| Formula | Symmetry | Case | observed | Method | Remark | V/N [Å3/atom] |
|---|---|---|---|---|---|---|
| GaAl2PBi2 | P3m1 | - | - | DFT-LDA | - | 26.9 |
| α-NaFeO2-type SrHfN2 | R-3m | (0001) plane strained biaxially by -1% | - | SCAN | - | 13.9 |
| RbBa2O6At | R-3 | - | - | HISS | - | 18.2 |
| Rb2HCl | P4/mmm | - | - | DFT-LDA | - | 30.1 |
| silver barium arsenide AgBaAs | P-6m2 | - | AgBaAs (P63/mmc): volume = 27.32 Å³/atom (diffraction) | DFT-LDA | - | 26.1 |
| CaAl2Se4 | Cccm | - | - | DFT-LDA | - | 23.8 |
| Hf4C3O | Cmmm | - | - | vdW-DF | - | 12.8 |
| PtTeSe | Pmn21 | - | - | DFT-LDA | - | 22.5 |
| MoW3 intermetallic | P4/mmm | - | - | GGA-PBEsol | - | 15.6 |
| Y2ZnIn | Fm-3m | +1.5% biaxial strain in the (110) plane | - | CHGNet 0.3.0 (machine-learned potential) | - | 25.3 |
| Sc2SbAs | R-3m | - | - | optB88-vdW | - | 23.0 |
| Eu4Sb2O | I4/mmm | - | - | HSE | - | 29.7 |
| BeCd3S2Te2 | Fmm2 | - | - | r²SCAN | - | 26.6 |
| In8P7As | R3m | - | - | r²SCAN | - | 26.1 |
| ScPdAgZn intermetallic | F-43m | - | - | HSE | - | 16.9 |
| rocksalt zirconium nitride | Fm-3m | (110) plane strained biaxially by +1.6% | unstrained ZrN (Fm-3m): volume = 11.99 Å³/atom (diffraction) | r²SCAN | - | 12.3 |
| Na2Be2PAs | P-6m2 | - | - | rSCAN | - | 17.9 |
| lanthanum rhodium phosphide LaRh2P2 | I4/mmm | - | - | DFT-LDA | - | 16.7 |
| hafnium tin platinum sulfide HfSn2PtS8 | C2/m | (100) plane strained biaxially by +1.5% | - | r²SCAN | - | 23.2 |
| zirconium gold germanide ZrAuGe2 | P4/mmm | - | - | PET-OMAD-S (machine-learned potential) | - | 17.4 |
| Ag4TeSe | P2_1 | - | - | PET-OMAD-S+D3(BJ) (machine-learned potential) | doubtful: it relaxed to a cell whose proportions differ from the given one's by over 8% | 19.2 |
| CaCo2O6 | P-31m | - | - | r²SCAN | - | 11.2 |
| In2Al3As2Sb3 | R3m | - | - | r2SCAN+SOC | - | 29.0 |
| kesterite-type Cu2ZnGeTe4 | - | - | - | SevenNet-l3i5 (machine-learned potential) | - | 28.0 |